TiNbO4 (Pnc2), (010) surface, 4.7 Å film | PBEsol | magnetization M: 0.0 Bohr magnetons per atom
Co6Pd (C2/m), (100)-oriented surface, 11.7 Å slab | PBEsol | magnetization M: 1.5 Bohr magnetons per atom
CoFe (Cmmm) | PBE | magnetization M: 2.2 Bohr magnetons per atom; vs expt.: CoFe (Pm-3m): saturation moment per atom 2.5 μB (0 K)
Co2Fe2Ni (C2/m) | vdW-DF-C09 | magnetization M: 1.8 Bohr magnetons per atom
vanadium diselenide (VSe2) (P-3m1), 2D sheet, layer number N = 1 | LDA | magnetization M: 0.0 Bohr magnetons per atom
Br4CdFe (C2/m), 2D sheet, 2L | r2SCAN+rVV10 | magnetization M: 0.7 Bohr magnetons per atom
AlTe4V (P2/m), 2D sheet, 2L | PBE+D3(BJ) (remark: doubtful) | magnetization M: 0.2 Bohr magnetons per atom
MnSb (P63/mmc) | r2SCAN | magnetization M: 1.7 Bohr magnetons per atom; vs expt.: saturation moment per atom 1.75 μB